## PbEr₂S₄ [Pnma]
r2SCAN shifted to the HSE06 gap results
refractive index along the a axis at 589 nm: 2.79
refractive index n along [010] at λ = 589 nm: 2.82
RI at 589 nm (along c): 2.80

## NaHg₂Cl₅ [P1]
r2SCAN+rVV10 shifted to the HSE06 gap results
index of refraction at 589 nm for light polarized 39° from the c-axis: 1.77
RI at 589 nm (vibration direction 29° from a): 1.82
refractive index at 589 nm in a direction 50° from the b axis: 1.99

## C8H18O4S4 [C2/c]
r2SCAN+rVV10 shifted to the HSE06 gap results
refractive index along a* (λ = 589 nm): 1.71
refractive index n along [010] at λ = 589 nm: 1.71
RI at 589 nm (along c): 1.84

## Na2SrAg2Sb2 [R-3m]
r2SCAN+rVV10 shifted to the HSE06 gap results
ordinary index no at 589 nm (E ⊥ c): 4.48
RI at 589 nm (along c): 4.14

## LaNI [C2/m]
r2SCAN+rVV10 shifted to the HSE06 gap results
n(589 nm, E ⊥ ab): 2.53
refractive index along the a axis at 589 nm: 2.79
refractive index n along [010] at λ = 589 nm: 2.92

## Zn₂GeBr₆ [C2/c]
r2SCAN+rVV10 shifted to the HSE06 gap results
index of refraction at 589 nm for light polarized 31° from the c-axis: 2.11
refractive index n along [010] at λ = 589 nm: 2.14
RI at 589 nm (vibration direction 55° from a): 2.17

## TiNb2O7 [Cm]
r2SCAN shifted to the HSE06 gap results
RI at 589 nm (vibration direction 15° from a): 2.26
index of refraction at 589 nm for light polarized 45° from the c-axis: 2.28
refractive index n along [010] at λ = 589 nm: 2.32
experiment: TiNb2O7 (alloy, C2/m): refractive index = 2.37 (at 589 nm, spectroscopic ellipsometry)

## SrLa₃NiCoO₈ [Pm]
r2SCAN+U shifted to the HSE06 gap results
n(589 nm, E ⊥ ab): 2.18
refractive index n along [010] at λ = 589 nm: 2.70
refractive index along the a axis at 589 nm: 2.81